Simulation summary

CsNaGe2Br6 (space group Pm)
functional: PBE0@PBE
calculated smallest direct gap: 4.690 eV

TiSnS2Se2 (space group P3m1, no. 156)
functional: r²SCAN+rVV10
calculated smallest direct gap: 0.477 eV

Zr3ScN (space group Pm-3m), at 1.5 GPa
functional: PET-OMAD-S (machine-learned potential)
volume: 18 Å³/atom

HfZrSi2O8 (space group I-4m2)
functional: HSE06@PBE
calculated smallest direct gap: 7.415 eV

PbZn5Se3Te3 (space group P3m1, no. 156)
functional: PBE+U
volume: 28 Å³/atom

tungsten mononitride (space group P63mc, no. 186)
functional: rVV10
volume: 12 Å³/atom
experimental value: WN (P-6m2): volume 10.23 Å³/atom (diffraction)

CdCl2-type cadmium bromide
functional: PBE+D3(BJ)
energy of formation: -1.1 eV/atom
experimental value: formation enthalpy -316.2 kJ/mol, or -1.092 eV/atom (298 K)

orthorhombic barium metaplumbate, +1% [100] uniaxial strain
functional: PET-OMAD-S (machine-learned potential)
remark: without LO-TO splitting
top optical phonon: 571 cm-1

Ni (space group Fm-3m), +2.4% biaxial strain in the (111) plane
functional: EAM (force field)
volume: 11 Å³/atom
experimental value: unstrained Ni (Fm-3m): volume 10.94 Å³/atom (diffraction)

ordered Na0.5Li0.5Pd3 (space group C2/m, no. 12), -2% (001) biaxial strain
functional: PBEsol
density of states within about 0.2 eV of the Fermi level: 1.196 states/eV per atom
energy relative to the unstrained cell: 6.280 meV/atom
mean in-plane stress, positive in tension: -3.401 GPa

ordered Zr0.5Ti0.5GeSi (space group F222, no. 22), -0.75% (001) biaxial strain
functional: PET-OMat-S (machine-learned potential)
energy relative to the unstrained cell: 1.410 meV/atom
mean in-plane stress, positive in tension: -1.829 GPa

CdZnSSe (space group Pmm2), -0.8% biaxial strain in the (001) plane
functional: GLLB-SC
calculated band gap: 1.8 eV
experimental value: Cd0.5Zn0.5S0.5Se0.5 (wurtzite, P63mc): band gap 2.43 eV (film, 300 K, optical transmission)